| Crystal | Symmetry | System | Method | Remark | Result | observed |
|---|---|---|---|---|---|---|
| LiMnPO4 | Pnma | - | BLYP | - | Mn spin moment 4.15 μB | ordered moment 4.29 μB (for Mn) |
| Cs2CdGe3Se8 | No. 19 | - | r2SCAN+rVV10 | - | cell volume per atom 31 A^3/atom | volume 31.10 Å³/atom (293 K, diffraction) |
| ferrosilite (FeSiO3) | No. 61 | - | PBEsol | it relaxed far from the starting structure | theoretical energy gap 0.0 eV | - |
| zinc-blende CdSe | - | - | PBE | - | formation energy from the elements -0.6 eV/atom | CdSe (wurtzite, P63mc): formation enthalpy -34.6 kcal/mol (298 K) |
| Li(H2SeO3)(HSeO3) | No. 7 | geometry optimized with r2SCAN | r2SCANh | - | theoretical energy gap 5.6 eV | optical gap 4.9 eV (single crystal, 298 K, approximate value, optical absorption edge) |
| Rb(H2SeO3)(HSeO3) | No. 19 | geometry optimized with r2SCAN | LAK | - | theoretical energy gap 4.7 eV | optical gap 4.84 eV (single crystal, 293 K, optical absorption edge) |
| ErCl3 | No. 12 | - | LAK | - | a 6.853 Å; lattice parameter b 11.816 Å; c-axis lattice parameter 6.326 Å; interaxial angle β 110.73 ° | - |
| ordered Ba0.6Sr0.4TiO3 | No. 12 | geometry optimized with r2SCAN | CAM-B3LYP | - | theoretical energy gap 6.3 eV | Ba0.6Sr0.4TiO3 (alloy, Pm-3m): optical gap 3.1 eV (ceramic, UV-vis absorption) |
| MnPd | No. 221 | - | r2SCAN+D3 | - | Mn spin moment 4.09 μB | MnPd (CuAuI type, P4/mmm): ordered moment 4.4 μB (for Mn, 298 K, neutron diffraction) |
| half-Heusler HfPdSn | F-43m | - | optB86b-vdW | - | formation energy from the elements -0.7 eV/atom | - |
| FeBr2 | P-3m1 | - | RPBE | it relaxed far from the starting structure | a 3.817 Å; c-axis lattice parameter 7.879 Å | a = 3.74, c = 6.17 Å (CdI2 type) |
| xenotime TmPO4 | - | - | BEEF-vdW | - | G_iso 67.5 GPa; tensile modulus (isotropic) 174 GPa; isotropic Poisson ratio ν 0.293; c11 258 GPa; c12 25.8 GPa; c13 93.7 GPa | Young's modulus 162 GPa (polycrystal, 98% dense), Poisson's ratio 0.303 (polycrystal, 98% dense) |
| PbVO2(SeO3)F | Pbca | - | HSE06+D3 | - | formation energy from the elements -1.7 eV/atom | - |
| Cd4P2I3 | No. 61 | - | r2SCANh | - | a 12.698 Å; lattice parameter b 13.024 Å; c-axis lattice parameter 12.787 Å | a = 12.654, b = 12.89, c = 12.725 Å (diffraction, on the paper's own axes) |
| antifluorite Na2Te | - | - | HSE06 | - | theoretical energy gap 2.9 eV | - |
| Cr2(SO4)3 | No. 148 | - | revPBE | - | Cr spin moment 2.42 μB | - |